Computed values

With PBE, we obtain for Sb3O7F (Cmmm) ((010) biaxial strain, ε = +1%) a DOS near EF (about ±0.4 eV) of 0.092 states/eV per atom, a strain energy per atom of 3.176 meV/atom and an average in-plane stress (tensile positive) of 4.204 GPa.

With PET-OMAD-S (machine-learned potential), we obtain for CuPt-ordered AlGaAs2 (uniaxially strained by +2.4% along [0001]) a strain energy per atom of 4.763 meV/atom and a stress along the uniaxial loading direction (positive for tension) of 2.764 GPa.

Calculations on Al2GaBN4 (Pm) with HSEsol yield a calculated energy gap of 5.02 eV.

Calculations on SnZrSr2O6 (P4/mmm) with PBEsol yield a compression modulus of 162 GPa.

Calculations on orthorhombic strontium stannate (Pnma) with r2SCAN yield an atomic volume of 13.3 Å3/atom. Experiment gives it a volume of 13.07 Å³/atom (diffraction).

Calculations on 2H-SnS2 (P-3m1) with HSE06 yield a calculated energy gap of 2.08 eV. In the lab, it shows a band gap of 2.1 eV (berndtite).

Calculations on NiNd2O4 (I4/mmm) ((110) biaxial strain, ε = +1%) with PBEsol yield a unit-cell parameter a of 3.837 Å, a c of 11.98 Å, a calculated density of 7.743 g/cm3, a mean nearest-neighbour distance of 2.131 Å, a minimum first-shell distance around Ni of 1.918 Å and a maximum distance from Ni to its first-shell neighbors of 1.918 Å. Experimentally, unstrained NiNd2O4 (K2MgF4 type, I4/mmm) has a = 3.81, c = 12.31 Å.

With MACE-MPA-0 (machine-learned potential), we obtain for copper aluminum oxide (P4mm) a lowest optical phonon frequency at Γ (imaginary shown as negative) of -262.3 cm-1.

With EAM (force field), we obtain for FePt3Co2 (Pmmm) an arithmetic mean of the Voigt and Reuss shear moduli of 63.43 GPa and a modulus of elasticity (Hill average) of 174.2 GPa.

With PBE, we obtain for aluminum tantalate (P2/c) a minimum Al–neighbor distance d_min of 1.914 Å.

Calculations on BaSrSb4O12 (P2/m) with PBE+D3 yield an atomic volume of 16.2 Å3/atom.

With HSE06@PBE, we obtain for xanthoconite silver thioarsenite a calculated Eg (direct) of 2.741 eV. Measurements on Ag3AsS3 (R3c) find a smallest direct gap of 2.17 eV (optical absorption).